formula & symmetry & system & functional & remark & result & measured \\
\hline
La$_2$SiO$_4$ & Cmcm, no. 63 & - & DFT-r2SCAN & - & V/N 16.3 A^3/atom & - \\
GeRu$_2$O$_5$ & P2$_1$/c, no. 14 & - & DFT-r2SCAN & - & net magnetization 0.00 μB per atom & - \\
MoSiC2 & P63mc & - & DFT-r2SCAN & - & bulk modulus B 275 GPa & - \\
Co2SiO4 & Fd-3m & - & r2SCAN+U & - & V/N 9.7 A^3/atom & Co2SiO4 (Pnma): volume 10.56 Å³/atom (300 K, diffraction) \\
Ca$_2$SnS$_4$ & Fdd2, no. 43 & - & r2SCAN+rVV10 & - & calculated VBM–CBM gap 1.50 eV & Ca2SnS4 (orthorhombic): band gap 2.32 eV \\
CrRhSbO$_6$ & P4$_2$nm, no. 102 & - & r2SCAN+U & - & V/N 10.7 A^3/atom & - \\
OsSbSe & Pbca & - & r2SCAN+rVV10 & - & bulk modulus B 156 GPa & - \\
BaMgS2 & Pnma & (101) surface & DFT-r2SCAN & - & γ$_{surf}$ 0.59 J/m2 & - \\
YAuRu$_2$O$_6$ & Aea2, no. 41 & - & DFT-r2SCAN & - & V/N 12.6 A^3/atom & - \\
Ga$_2$TaO$_5$ & P1, no. 1 & - & DFT-r2SCAN & - & formation enthalpy -2.43 eV per atom & - \\
SrNb$_2$O$_5$ & Cmmm, no. 65 & - & r2SCAN+rVV10 & - & ρ 5.96 g/cm3; E$_{compound}$ − E$_{competing}$ phases 19 meV/atom; atomization energy per atom 6.77 eV per atom; total density of states (TDOS) at E$_F$ 0.20 per eV per atom & - \\
Fe2CoNi3B3 & Fmmm & double counting: fixed, bands: r2scan, kelvin: 600 & r2SCAN+DMFT at 600 K with a fixed double counting, paramagnetic & - & band gap of the paramagnetic state from DMFT 0.0 eV; largest persistent on-site moment along one axis in the paramagnetic DMFT solution 0.92 μ_B; maximum root-mean-square z component of the instantaneous local moment in DMFT 1.95 μ_B & - \\
Ti7Ge & P-6m2 & - & DFT-r2SCAN & - & ρ 5.09 g/cm3; E$_{compound}$ − E$_{competing}$ phases 45 meV/atom; atomization energy per atom 4.79 eV per atom; total density of states (TDOS) at E$_F$ 0.51 per eV per atom & - \\
Mg$_4$CoNi & F$\bar{4}$3m, no. 216 & - & DFT-r2SCAN & - & V/N 17.1 A^3/atom & - \\
ZnSc$_2$CrO$_6$ & P$\bar{1}$, no. 2 & - & r2SCAN+U & - & V/N 11.9 A^3/atom & - \\
Sr$_7$Ti$_2$Ta$_4$O$_{21}$ & P1, no. 1 & without spin polarization & DFT-r2SCAN & - & V/N 13.1 A^3/atom & - \\
Ni$_2$MoS$_5$ & P6$_3$/mmc, no. 194 & - & r2SCAN+rVV10 & - & formation enthalpy -0.43 eV per atom & - \\
Ag4WTe4 & P-3m1 & - & r2SCAN+rVV10 & - & ρ 8.52 g/cm3; E$_{compound}$ − E$_{competing}$ phases 217 meV/atom; atomization energy per atom 3.33 eV per atom; total density of states (TDOS) at E$_F$ 0.42 per eV per atom & - \\
ScSn$_2$Bi$_3$ & P3m1, no. 156 & - & r2SCAN+rVV10 & - & ρ 7.72 g/cm3; E$_{compound}$ − E$_{competing}$ phases 41 meV/atom; atomization energy per atom 3.38 eV per atom; total density of states (TDOS) at E$_F$ 0.14 per eV per atom & - \\
Fe$_{13}$Co$_2$Rh$_5$ & I4/mmm, no. 139 & (107) facet & DFT-r2SCAN & - & γ$_{surf}$ 2.63 J/m2 & - \\
fluorite-type SrCl$_2$ & - & - & diffusion Monte Carlo on cohesion (with LDA's fixed nodes, against r2SCAN) & - & change in cohesive energy on going from DFT to diffusion QMC 0.06 eV per atom & - \\
Ba$_2$In$_2$O$_5$ & I422, no. 97 & - & r2SCANh & - & calculated direct gap E$_g$^dir 1.05 eV; calculated band gap including spin-orbit coupling 1.05 eV; ρ 6.38 g/cm3; E$_{compound}$ − E$_{competing}$ phases 138 meV/atom & Ba2In2O5 (Ima2): optical gap 2.94 eV (at an unstated temperature, by diffuse reflectance spectroscopy, on a polycrystal) \\
Al$_{10}$Ge$_2$O$_{19}$ & Cmc2$_1$, no. 36 & (110) facet & DFT-r2SCAN & - & γ$_{surf}$ 1.45 J/m2 & - \\
CaGe2O5 & Pbam & - & DD-r2SCANH with spin-orbit coupling & - & DD-r2SCANH minimum direct gap minus fundamental gap 0.01 eV & - \\
SiI$_4$ & I$\bar{4}$2m, no. 121 & - & diffusion Monte Carlo on cohesion (with LDA's fixed nodes, against r2SCAN) & - & change in cohesive energy on going from DFT to diffusion QMC 0.09 eV per atom & - \\
Cu$_3$HgS$_8$ & R$\bar{3}$, no. 148 & (10$\bar{1}$1) facet & r2SCAN+rVV10 & - & γ$_{surf}$ 0.46 J/m2 & - \\
CrTeI & P2$_1$/m, no. 11 & transition: Néel & HSE06 fit to orders & - & mean-field T_N from exchange constants fitted to magnetic orderings in HSE06 538 K; Weiss temperature θ from exchange constants fitted to HSE06 spin-configuration energies 505 K; HSE06 spin-wave bandwidth from exchange constants fitted to magnetic orderings 145 meV; magnon velocity from HSE06 energy mapping 5.2 km/s & - \\
ZrFe$_2$Cu & R3m, no. 160 & - & DFT-r2SCAN & - & V/N 14.2 A^3/atom & - \\
BiICl$_2$ & Cmcm, no. 63 & (010) facet & r2SCAN+rVV10 & - & γ$_{surf}$ 0.14 J/m2 & - \\
Cu$_2$ZnO$_3$ & F222, no. 22 & - & r2SCAN+U & not an altermagnet & degree of spin polarisation of a current flowing in the best direction 0.00 %; maximum altermagnetic spin splitting 0.00 eV; avg. altermagnetic splitting ΔE$_{avg}$ 0.000 eV & - \\
K$_2$Na$_7$Sb$_3$ & P$\bar{3}$m1, no. 164 & (10$\bar{1}$3) facet & DFT-r2SCAN & - & γ$_{surf}$ 0.38 J/m2 & - \\
SrMgSi$_2$F$_{12}$ & P$\bar{3}$, no. 147 & - & DFT-r2SCAN & - & formation enthalpy -3.69 eV per atom & - \\